Calculated properties

monoclinic TlHClBr in Cm, (010) facet, film thickness 12.5 Å; HSE06; calculated min. direct gap 4.447 eV
monoclinic Al2Cu2SeTe3 in Cm; r²SCAN; ρ 5.141 g/cc; mean nearest-neighbor separation 2.494 Å; cell parameter a 11.79 Å; unit-cell parameter b 8.411 Å; unit-cell parameter c 8.379 Å; β angle of the conventional unit cell 90.35 deg
β-K2SO4-type barium orthosilicate; SOGGA11 (remark: doubtful: it includes the strain energy of another functional's geometry); ΔEf -2.6 eV/atom [lab value: formation enthalpy = -2297 kJ/mol (298 K, calorimetry)]
Cs2PbBr4 in C2/m, (100) surface, 6.2 Å film; LDA; electron affinity χ 2.4 eV
trigonal ZrHf2Ba3O9 in P-3m1, niobium dopant on a hafnium site (Nb_Hf), 1-in-6 replacement; PET-OMat-S (machine-learned potential); energy of substitution 2.8 eV
tetragonal Pt2CaGeSi in P4/nmm, neutral platinum on the silicon site (Pt_Si), 30-atom host supercell, chemical potentials taken from the elemental phases; WC (remark: doubtful: it includes the strain energy of another functional's geometry); energy of formation 1.9 eV
monoclinic Cr5W in C2/m, (100) facet, film thickness 8.6 Å; HSE06; work function Φ 3.9 eV
rhombohedral Sb2SSe2 in R-3m, freestanding sheet, number of layers: 2; HSE06+D3; energy of cleavage 0.2 J/m^2
rhombohedral Mo3Nb2 in R-3m; r²SCAN+rVV10; electronic density of states near the Fermi level (within about 0.2 eV) 0.531 states/eV per atom
Ba2V3O9 in P21, La substituting for Ba (10-fold site), 1 in 4; AM05; net spin magnetisation per cell 3 Bohr magnetons; largest single-site spin moment (m_max) 1.369 Bohr magnetons
AgBiSF2 in Cmcm; r²SCAN; calculated min. direct gap 2.989 eV
orthorhombic In7As5Sb2 in Immm, neutral indium vacancy (V_In) (site 2 of 4), 28-atom host supercell, chemical potentials taken from the elemental phases; PBEsol; energy of formation 1.8 eV
monoclinic GaCdZnNO2 in P21; SevenNet-l3i5 (machine-learned potential); polycrystalline transverse sound velocity 2.717 km s⁻¹; Debye temperature from elastic constants 381.7 K
monoclinic Gd2GeO5 in P21/c; N12-SX; calculated largest eigenvalue gap in the neighborhood of the Fermi level 5.444 eV; calculated energy gap between occupied and unoccupied states 5.444 eV; largest single-site spin moment (m_max) 6.836 Bohr magnetons
tetragonal GaRh2YSi in P4/nmm, (100) facet, film thickness 6.1 Å; r²SCAN+SOC; work function Φ 4.1 eV
trigonal CoSrSeO6 in P312, neutral cobalt self-interstitial (Co_i), 27-atom host supercell, chemical potentials taken from the elemental phases; r²SCAN (remark: doubtful: the reference from which the result counts may be unsound); energy of formation -3.4 eV
paramontroseite vanadium dioxide, calcium dopant on a vanadium site (Ca_V), 1-in-8 replacement; r²SCAN; cell parameter a 9.515 Å; unit-cell parameter b 3.046 Å; unit-cell parameter c 4.901 Å; mean distance between the dopant and its 6 nearest neighbours 2.282 Å; per-atom volume change ΔV/V0 11.67 %
Na2MnSnO4 in P2/m, neutral Mn vacancy, 32-atom cell, from the pure elements; r²SCAN; energy of formation 2.0 eV
hexagonal AgGdMg in P-62m, (10-10) facet, film thickness 13.2 Å; PBEsol (remark: not the ground state); mean nearest-neighbor separation 2.893 Å; film thickness (nucleus to nucleus) 11.72 Å; minimum distance between any two atoms 2.782 Å
InAlAsSb in Pmn21, (110) surface, 7.5 Å film; SCAN; electron affinity χ 3.8 eV
Sn2WMo2S10 in Cm; rVV10; CBM effective mass 1.05 m_e
triclinic ordered Sr0.7Ca0.3 in P-1; HSE06; electronic density of states near the Fermi level (within about 0.2 eV) 1.002 states/eV per atom
monoclinic Al4W in Cm, tantalum dopant on a tungsten site (Ta_W) (10-fold site), 1-in-6 replacement; r²SCAN+SOC (remark: doubtful: it includes the strain energy of another functional's geometry); energy of substitution 0.1 eV
Ga2AlAs3 in Cc; MACE-MPA-0 (machine-learned potential); volume 24 Å³ per atom